With DFT-r2SCAN, we obtain for Al₃N₇Sc₄ (No. 166) (+2% biaxial strain in the (0001) plane) a computed min. direct gap of 2.119 eV.

Calculations on ordered Sc₂OsIn₀.₅Al₀.₅ (No. 47) with PW91 yield a formation energy of -0.53 eV atom⁻¹.

With PBEsol+D3(BJ), we obtain for Hg4SeS3 (P-43m) (remark: doubtful) a G_VRH of 12.16 GPa, an isotropic Young's modulus in the Voigt–Reuss–Hill (VRH) scheme of 34.27 GPa, an elastic tensor component C11 of 70.88 GPa, an elastic tensor component C12 of 59.05 GPa, an elastic tensor component C44 of 19.61 GPa and a polycrystalline Poisson's ratio ν (Hill average) of 0.409.

With DFT-r2SCAN, we obtain for RuCo2Si6 (P-3m1) a density of states within about 0.2 eV of the Fermi energy of 0.320 states/eV per atom.

Calculations on MoN₂Ti (No. 194) with PET-OMat-S (machine-learned potential) yield a B0 of 304 GPa.

Calculations on BiFeO3 (R3c) (spins alternating (0001) planes) with AM05 (remark: doubtful: it includes the strain energy of another functional's geometry) yield a ΔE relative to the FM-initialized calculation of -251.0 meV per Fe atom.

With DFT-PBEsol, we obtain for ordered Ta₁.₅Nb₀.₅O₅ (No. 6) (-3.6% biaxial strain in the (001) plane, other dimensions held) a computed min. direct gap of 3.055 eV.

Calculations on WMoNi6 (P-6m2) with EAM (force field) yield a lowest Γ-point phonon frequency excluding acoustic modes (imaginary reported as negative) of -92.82 cm⁻¹.

With DFT-PBE, we obtain for SeSnTeZn (No. 156) a formation energy of -0.33 eV atom⁻¹.

With SevenNet-l3i5 (machine-learned potential), we obtain for C₄DyLaNi₂ (No. 38) a volume per atom of 13.1 Å3/atom.

With MS2, we obtain for MoO₆TaV₂ (No. 146) (remark: doubtful) a density of states within about 0.2 eV of the Fermi energy of 0.353 states/eV per atom, a spin polarisation near the Fermi level of 94.75 % and a largest on-site spin moment of 1.762 μ_B.

Calculations on Hf₂N₃Zr₂ (No. 160) (-0.8% biaxial strain in the (0001) plane) with DFT-PBE yield a lattice strain Δd/d0 of the (0001) planes of 0.491 %.

Calculations on IrNi₂PdSi₄ (No. 6) with BLYP yield a density of states within about 0.2 eV of the Fermi energy of 0.273 states/eV per atom.

With DFT-PBE, we obtain for antiperovskite Ca₃GeN a density of states within about 0.2 eV of the Fermi energy of 0.757 states/eV per atom, a G_VRH of 37.70 GPa, an isotropic Young's modulus in the Voigt–Reuss–Hill (VRH) scheme of 92.25 GPa, an elastic tensor component C11 of 98.15 GPa, an elastic tensor component C12 of 34.31 GPa and an elastic tensor component C44 of 42.13 GPa.

Calculations on a two-dimensional (2D) nanosheet of BiSb₃Se₃Te₃ (+1.2% biaxial strain in its plane) with HSE06@PBE (remark: doubtful) yield an IP of 5.21 eV.

Calculations on La₄LiMnO₈ (No. 65) with PBE+U yield a magnetic moment per atom of 0.00 μB per atom.

Calculations on PtIn2 (Fm-3m) with MS2 yield a formation energy of -0.51 eV atom⁻¹.

Experimentally, unstrained NiCr2O4 (Fddd) has an ordered moment of 1.83 μB (for Ni, 2 K, neutron powder diffraction). With DFT-r2SCAN, we obtain for NiCr2O4 (Fd-3m) (+3% biaxial strain in the (001) plane) a density of states within about 0.4 eV of the Fermi energy of 0.349 states/eV per atom, a spin polarisation near the Fermi level of 100 %, a largest on-site spin moment of 2.848 μ_B, a strain energy per atom of -3.357 meV atom⁻¹ and a mean in-plane stress (negative in compression) of 4.898 GPa.

With r²SCAN+D3(BJ), we obtain for AlB₃N₄ (No. 12) an a-axis lattice constant of 27.03 Å, a lattice parameter b of 2.613 Å, a cell length c of 4.455 Å, a density of 2.448 g/cm^3, a nearest-neighbor distance averaged over all atoms of 1.492 Å and a conventional unit-cell parameter β of 95.40 °.

With PET-MAD-S 1.6 (machine-learned potential), we obtain for AuInN₂ (No. 166) a formation energy of 0.97 eV atom⁻¹.

Calculations on Hg₃SSe₂ (No. 164) with DFT-PBEsol yield a formation energy of -0.08 eV atom⁻¹.

With DFT (LDA), we obtain for MgS₃Zn₂ (No. 31) an electron effective mass of 0.19 m₀.

With DFT-PBEsol, we obtain for ordered SnS₀.₅Se₀.₅ (No. 25) (-1% uniaxial strain along [010]) (remark: without LO-TO splitting) an ω_max(Γ) of 104 cm⁻¹.

With revPBE+D3(BJ), we obtain for B₃InN₃Sb (No. 25) a computed Eg of 0.00 eV.

With HSE06@PBE, we obtain for GeIn₂O₇Si (No. 8) (+2.25% shear strain between [001] and [010]) a computed min. direct gap of 4.324 eV.

When ClFPb (P4/nmm) is measured, the volume is 20.32 Å³/atom (diffraction). Calculations on matlockite (ClFPb) (No. 129) with DFT-PBE yield a volume per atom of 21.1 Å3/atom.

With GW (G₀W₀@PBE), we obtain for magnesium carbodiimide (No. 166) a computed Eg of 6.14 eV.

Experiment gives TiNi (P21/m) at ambient pressure a volume of 13.64 Å³/atom (diffraction). With PET-MAD-S 1.6 (machine-learned potential), we obtain for titanium nickelide (No. 187) (at 7.5 GPa) a volume per atom of 12.7 Å3/atom.

With DFT-PBEsol, we obtain for CoFeN₂ (No. 115) (+1.6% biaxial strain in the (001) plane) a density of states within about 0.2 eV of the Fermi energy of 0.657 states/eV per atom, a Fermi-surface average of vF of 3.354 10⁵ m/s, a strain energy per atom of 4.269 meV atom⁻¹ and a mean in-plane stress (negative in compression) of 4.420 GPa.

With PBE+D3(BJ), we obtain for ordered Sn₀.₂₅Si₀.₅Ge₀.₂₅Se₂ (No. 3) (remark: doubtful: it includes the strain energy of another functional's geometry) a formation energy of -0.28 eV atom⁻¹.

Calculations on rutile titanium(IV) oxide (No. 136) (-0.8% uniaxial strain along [001]) with DFT-PBE yield an avg. transverse strain εT of 0.273 %.

Calculations on NbScSi₂Te₈ (No. 8) (-1.5% uniaxial strain along [010]) with DFT-PBEsol yield a computed Eg of 0.00 eV.